Calculated properties

With M06, we obtain for low quartz (silicon dioxide) a calculated E$_{g}$ (direct) of 8.582 eV. As measured, SiO2 (P42/mnm) has an optical gap of 8.75 eV (single crystal, 290 K, optical absorption threshold). With DD-r2SCANH, we obtain for trigonal KPbIrH$_{6}$ [No. 156] a calculated E$_{g}$ (direct) of 3.796 eV. Calculations on Ba2AgCuTe2F2 [P-4m2] with M06-2X yield a calculated E$_{g}$ (direct) of 5.106 eV. Calculations on K2NiF4-type Rb$_{2}$MgF$_{4}$ [No. 139] with r2SCAN+D3(BJ) yield a calculated E$_{g}$ (direct) of 7.561 eV. Calculations on Al6N2P3As [P3m1] (on the lattice of Ga6N2P3As) with HSE03 yield a calculated E$_{g}$ (direct) of 0.190 eV. With PBEsol+U, we obtain for cubic Sr$_{2}$TiGeO$_{6}$ [No. 225] a calculated E$_{g}$ (direct) of 3.105 eV. With HSE06, we obtain for Fr5HBr4 [I4/m] a calculated E$_{g}$ (direct) of 3.822 eV. Calculations on tetragonal LiCd$_{2}$GaS$_{4}$ [No. 121] (biaxial ε$_{∥}$ = +1.5%, (001) plane) with HSE03 yield a calculated E$_{g}$ (direct) of 2.860 eV, a strain energy per atom of 1.515 meV per atom and an average in-plane stress (tensile positive) of 0.700 GPa.